Computed values

With SevenNet-0 (machine-learned potential), we obtain for TiCoNi$_{2}$Al$_{2}$ (P3m1, No. 156) an atomic volume of 12.2 Å3/atom.

With PBE, we obtain for ordered Hf$_{0.5}$Ti$_{0.5}$Si$_{2}$ (Amm2, No. 38) an atomic volume of 15.5 Å3/atom.

Calculations on Ta$_{2}$NbGe$_{4}$Si$_{2}$ (C222, No. 21) with PBE yield an atomic volume of 15.8 Å3/atom.

With r2SCAN, we obtain for AlBNSb (P3m1, No. 156) an atomic volume of 14.5 Å3/atom.

Calculations on Al3Zn (Pm-3m) with PBE yield an atomic volume of 16.3 Å3/atom.

Calculations on aluminum oxychloride (Pmmn, No. 59) with PBE+D3 yield an atomic volume of 15.1 Å3/atom. Experimentally, AlOCl (Pmmn) has a volume of 16.71 Å³/atom (diffraction).

With r2SCAN, we obtain for ScBC (P63/mmc) an atomic volume of 9.0 Å3/atom.

With PBE, we obtain for TlAg$_{3}$Se$_{2}$ (C2/m, No. 12) an atomic volume of 24.6 Å3/atom.

With PET-OMat-S+D3(BJ) (machine-learned potential), we obtain for platinum disulfide (P-3m1, No. 164) an atomic volume of 17.2 Å3/atom. Experiment gives it a volume of 18.26 Å³/atom (diffraction).

With PET-OMat-S (machine-learned potential), we obtain for NbVN$_{2}$ (P-6m2, No. 187) an atomic volume of 9.8 Å3/atom.

With PBE, we obtain for Cu$_{2}$Al$_{3}$ (R-3m, No. 166) an atomic volume of 14.4 Å3/atom.

Calculations on β-tin Si (I41/amd) with SCC-DFTB (tight binding) yield an atomic volume of 16.6 Å3/atom. Experimentally, Si (Fd-3m) has a volume of 20.02 Å³/atom (298 K, diffraction).

With r2SCAN, we obtain for CdZrNi2In (Cmmm) an atomic volume of 17.0 Å3/atom.

Calculations on CsGaS$_{2}$-mC16 with PET-OMat-S (machine-learned potential) yield an atomic volume of 33.1 Å3/atom. Measurements on it find a volume of 30.83 Å³/atom (diffraction).

With revPBE, we obtain for Ba$_{2}$PbTi$_{3}$O$_{9}$ (P3m1, No. 156) an atomic volume of 13.7 Å3/atom.

With PET-OMat-S (machine-learned potential), we obtain for CoPt$_{2}$NiSi$_{4}$ (Pm, No. 6) an atomic volume of 13.7 Å3/atom.

Calculations on HgZn2Se3 (Imm2) with MACE-MPA-0 (machine-learned potential) yield an atomic volume of 25.9 Å3/atom.

With PBE+U, we obtain for Hf$_{2}$SnSiO$_{8}$ (I-4m2, No. 119) an atomic volume of 12.3 Å3/atom.

Calculations on ordered HgSe$_{0.75}$S$_{0.25}$ (P-43m, No. 215) with Stillinger-Weber (force field) yield an atomic volume of 27.4 Å3/atom.

Calculations on Ga$_{3}$PAs$_{2}$ (Imm2, No. 44) with PET-OMAD-S (machine-learned potential) yield an atomic volume of 21.8 Å3/atom.

With PET-MAD-S 1.6 (machine-learned potential), we obtain for La$_{3}$Ag$_{3}$AuSn$_{4}$ (Cm, No. 8) an atomic volume of 25.3 Å3/atom.

With PBE, we obtain for costibite (cobalt antimony sulfide) an atomic volume of 17.3 Å3/atom. Experiment gives CoSbS (Pmn21) a volume of 17.15 Å³/atom (diffraction).

With PET-OMat-S+D3(BJ) (machine-learned potential), we obtain for CdI2-type hafnium disulfide an atomic volume of 21.5 Å3/atom.

With PBEsol+D3, we obtain for B3 zinc oxide an atomic volume of 11.7 Å3/atom. Experimentally, ZnO (P63mc) has a volume of 11.90 Å³/atom (293 K, diffraction).